## CaP (calcium monophosphide) [P6̄2m]
HSE results
electronic permittivity: 6.91
refractive index: 2.63
birefringence: 0.582
reflectance below the gap: 0.202
electronic polarisability: 7.63 Å³ per formula unit

## Al3BC3 [P63/mmc]
HSE results
electronic permittivity: 5.99
refractive index: 2.45
birefringence: 0.472
reflectance below the gap: 0.176
electronic polarisability: 11.8 Å³ per formula unit

## Ag₂CrF₅ [Immm]
HSE results
electronic permittivity: 2.74
refractive index: 1.65
birefringence: 0.044
reflectance below the gap: 0.061
electronic polarisability: 9.51 Å³ per formula unit

## Cu₂MoO₄ [Fd3̄m]
HSE results
electronic permittivity: 7.52
refractive index: 2.74
birefringence: 0.000
reflectance below the gap: 0.217
electronic polarisability: 12.9 Å³ per formula unit

## O₃SiV [C2/c]
HSE results
electronic permittivity: 3.39
refractive index: 1.84
birefringence: 0.093
reflectance below the gap: 0.088
electronic polarisability: 5.57 Å³ per formula unit

## Mg₆NiO₈ [Fm3̄m]
HSE results
electronic permittivity: 3.53
refractive index: 1.88
birefringence: 0.000
reflectance below the gap: 0.093
electronic polarisability: 15.8 Å³ per formula unit

## FeO₈P₂Ti [P2₁/m]
r2SCAN+U and HSE06 results
electronic permittivity: 3.39
ionic permittivity: 6.13
refractive index: 1.84
birefringence: 0.012
reflectance below the gap: 0.088
electronic polarisability: 15.1 Å³ per formula unit

## FeSi4P4 [P1]
r²SCAN results
electronic permittivity: 14.7
ionic permittivity: 3.31
refractive index: 3.83
birefringence: 0.184
reflectance below the gap: 0.343
electronic polarisability: 28.0 Å³ per formula unit

## orthorhombic silver tantalate
HSE results
electronic permittivity: 5.33
refractive index: 2.31
birefringence: 0.010
reflectance below the gap: 0.156
electronic polarisability: 8.54 Å³ per formula unit

## C12H10MnN2O6 [C2/c]
HSE results
electronic permittivity: 3.06
refractive index: 1.75
birefringence: 0.312
reflectance below the gap: 0.074
electronic polarisability: 27.3 Å³ per formula unit

## CdGa₄SSb₄ [R3m]
r2SCAN and r2SCAN+rVV10 results
electronic permittivity: 12.7
ionic permittivity: 2.12
refractive index: 3.56
birefringence: 0.214
reflectance below the gap: 0.316
electronic polarisability: 52.9 Å³ per formula unit

## BaFNSr [R3m]
HSE results
electronic permittivity: 4.40
refractive index: 2.10
birefringence: 0.291
reflectance below the gap: 0.125
electronic polarisability: 10.5 Å³ per formula unit

## MgSn2F6 [P21/c]
HSE results
electronic permittivity: 2.38
refractive index: 1.54
birefringence: 0.035
reflectance below the gap: 0.046
electronic polarisability: 12.6 Å³ per formula unit

## CFSr [C2/m]
HSE results
electronic permittivity: 2.65
refractive index: 1.63
birefringence: 0.080
reflectance below the gap: 0.057
electronic polarisability: 4.49 Å³ per formula unit

## NaHoGeO4 [Pnma]
r²SCAN results
electronic permittivity: 3.08
ionic permittivity: 5.24
refractive index: 1.76
birefringence: 0.043
reflectance below the gap: 0.075
electronic polarisability: 9.34 Å³ per formula unit

## β-gallium(II) sulfide [P6₃/mmc]
HSE results
electronic permittivity: 5.70
refractive index: 2.39
birefringence: 0.330
reflectance below the gap: 0.168
electronic polarisability: 6.29 Å³ per formula unit
experimental value: electronic permittivity = 6.54 (beta, hexagonal layered, single crystal, in the basal plane, 300 K, refractive index dispersion from transmission and reflection), refractive index = 2.715 (at 633 nm)